Simulation summary

r2SCAN predicts that Cu2CdSnTe4 (I-42m, #121) (uniaxial strain ε = +3% along [110]) has a mean atomic volume of 31 Å3/atom.

In the lab, MnPt3 (Pm-3m) shows a saturation moment per atom of 1.01 μB. v2-sregTM gives MnPt3 (P4/mmm, #123) a magnetic moment of 0.0 μ_B/atom.